ε-zirconium(II) hydride (space group I4/mmm) by PBE → V/N 9.2 Å³/atom [observed: volume 9.09 Å³/atom (diffraction)]
KYS2 (space group R-3m), +0.75% biaxial strain in the (0001) plane by PBEsol → V/N 25.2 Å³/atom [observed: unstrained KYS2 (R-3m): volume 25.54 Å³/atom (293 K, diffraction)]
CrB-type niobium monoboride, uniaxially strained by -0.5% along [010] by PBEsol → V/N 11.2 Å³/atom [observed: unstrained NbB (Cmcm): volume 11.39 Å³/atom (diffraction)]
Al2NP (space group R3m), ε_biax = -1.6% in the (0001) plane by PET-MAD-S 1.6+D3(BJ) (machine-learned potential) → V/N 14.4 Å³/atom
gallium(III) nitride by Tersoff (force field) → V/N 11.4 Å³/atom [observed: volume 11.52 Å³/atom (diffraction)]
BaPb2P2 (space group P-3m1) by r2SCAN → V/N 31.1 Å³/atom
B2 HfRu by PBE → V/N 17.1 Å³/atom [observed: volume 16.90 Å³/atom (diffraction)]
Zn4TeSe3 (space group P-43m) by LDA → V/N 22.9 Å³/atom